Computed values

According to PBEsol, ordered Mg0.5Cd0.5S0.5Se0.5 in P3m1 ([11-20] axis strained uniaxially by +2.4%) (remark: without LO-TO splitting) has a top zone-centre optical mode of 328 cm-1. According to r2SCAN, SnHfO4 in P2_1/c (remark: doubtful: it includes the strain energy of another functional's geometry) has a formation energy from the elements of -2.90 eV per atom. At the HSE06@PBE level, ordered Ga1.5Al0.5O3 in Cm ((010) in-plane biaxial strain of -2.25%, no out-of-plane cell relaxation) shows a calculated lowest direct band-gap energy E_dir of 4.998 eV. When Ga1.5Al0.5O3 (alloy, monoclinic beta, C2/m) is measured, the band gap is 5.15 eV (film, XPS energy loss onset). At the LDA level, ordered Sn0.5Si0.5O2 in Cmmm (with the lattice vectors of GeSiO4) shows a wavenumber of the lowest-lying optical phonon at the Brillouin zone centre (negative if imaginary) of -148.0 cm-1 and a mean clamped-ion dielectric constant of 3.595. At the PBEsol level, AgCdPO4 in Cmcm ((001)-plane biaxial strain: -1.5%) shows an effective mass of electrons of 0.35 m₀. According to WC, TiS2 in P-3m1 ([11-20] axis strained uniaxially by +1.5%) has an average electron speed at the Fermi level of 3.359 10⁵ m/s. According to PBEsol, ordered Cd0.2Mg0.8O in I-4m2 ((001)-plane biaxial strain: -2.4%) has a strain component in the direction normal to (001) of 3.551 %. At the PBE level, BaMgMnSn2 in P4/nmm shows an a of 4.828 Å and a unit-cell parameter c of 23.90 Å. According to HSE03, a two-dimensional structure of CrCl3 has a net spin moment of 0.00 μB/atom. According to PBE, Sn3Pb4Se7 in R-3m (R-3m configuration, 43% heteroatomic pairs) has a calculated band gap of 0.00 eV. According to PBE, TaZrBa2O6 in P4/mmm ([100] axis strained uniaxially by +2%) has a unit-cell parameter c of 8.339 Å, a D_calc of 7.242 g/cm^3, a ⟨dNN⟩ of 2.244 Å, a minimum distance from O to its nearest neighbors of 2.022 Å, a distance from O to its farthest first-shell neighbor of 2.147 Å and an average lateral strain of -0.433 %. According to PBEsol, ordered Pb3P0.5As1.5 in R-3m ((0001)-plane biaxial strain: +1%) has a strain component in the direction normal to (0001) of -1.293 %. According to PBEsol, CrMn3Zn4 in P4/mmm (remark: not the ground state; doubtful) has a density of states within about 0.2 eV of the Fermi energy of 0.491 states/eV per atom and a spin polarisation of the electronic states near the Fermi level of -26.05 %. At the LDA level, GeSi2 in I-4m2 ((001)-plane biaxial strain: +0.5%) shows an energy relative to the unstrained structure of 0.484 meV atom⁻¹ and an average in-plane normal stress (+ tensile, − compressive) of 0.788 GPa. According to rVV10, MnSbS3 in R-3 has a mh* (harmonic average over directions) of 1.037 m₀ and a largest atomic spin magnetic moment of 2.530 μ_B. At the PBE level, B2NP in P3m1 ((11-20) in-plane biaxial strain of +2%, no out-of-plane cell relaxation) shows a ⟨dNN⟩ of 1.716 Å, a minimum distance from P to its nearest neighbors of 1.868 Å and a distance from P to its farthest first-shell neighbor of 2.024 Å. According to LDA, Fe2CoNi in P2/m has a formation energy from the elements of 0.04 eV per atom. According to PBE, HfTiGa4 in Pmmm has an average volume per atom of 17.2 A^3/atom. According to CHGNet 0.3.0 (machine-learned potential), SrCaSn2O6 in P4/mmm has an average volume per atom of 13.7 A^3/atom. According to PET-OMAD-S (machine-learned potential), ordered Ga0.5Al0.5Sb in P-4m2 ((001)-plane biaxial strain: -1%) has a wavenumber of the lowest-lying optical phonon at the Brillouin zone centre (negative if imaginary) of 60.16 cm-1. At the PBE level, ordered Hf0.4Zr0.6O2 in I4/mmm ((001)-plane biaxial strain: +2%) shows an effective mass of electrons of 0.88 m₀. According to r2SCAN, NbTi5N6 in P-3m1 ([1-100] axis strained uniaxially by +0.75%) has an average lateral strain of -0.192 %. According to PBE, CdSn2SeTe2 in P3m1 (remark: without LO-TO splitting) has a top zone-centre optical mode of 134 cm-1. According to PBE, Ni4CoZr3Si4 in Pm has a calculated band gap of 0.00 eV. At the PBE level, wurtzite GaP in P6_3mc ((10-10)-plane biaxial strain: -0.8%) shows an effective mass of electrons of 0.18 m₀. In the lab, GaP (F-43m) shows an electron mass of 0.25 m_e (n-type, cyclotron mass, B along [100], pulsed-field cyclotron resonance). According to PBE, a two-dimensional structure of Sn2HfSSe5 (uniaxial strain εxx = +1%, x ∥ shortest lattice vector) (remark: doubtful) has a CBM depth below vacuum of 5.63 eV. According to PBE, ordered CuIn0.5Al0.5O2 in P-3m1 (remark: without LO-TO splitting) has a top zone-centre optical mode of 718 cm-1. According to PBEsol, TiAl3-type Pd3In in I4/mmm (started as I4/mmm (form 2)) has a C13 of 161.4 GPa, a C33 of 203.5 GPa, a C44 of 87.74 GPa, an energy per atom referenced to form 1 in space group I4/mmm of 7.910 meV atom⁻¹, a ν (Hill average) of 0.362 and an isotropic aggregate VP of 4.591 km s⁻¹. At the PBE level, zinc-blende BN shows a calculated lowest direct band-gap energy E_dir of 8.861 eV. Measurements on BN (hexagonal (layered), P63/mmc) find a smallest direct gap of 6.42 eV (film, 300 K, photocurrent excitation spectroscopy). According to PET-OMat-S (machine-learned potential), nickeline (NiAs) in P6_3/mmc ((10-10)-plane biaxial strain: +1%) has an energy relative to the unstrained structure of 1.447 meV atom⁻¹ and an average in-plane normal stress (+ tensile, − compressive) of 1.606 GPa. At the PET-OMat-S (machine-learned potential) level, Ti3NbO8 in C2/m shows an average volume per atom of 11.1 A^3/atom. According to HSE06@PBE, AlIn5P6 in Pm has a calculated band gap of 1.44 eV.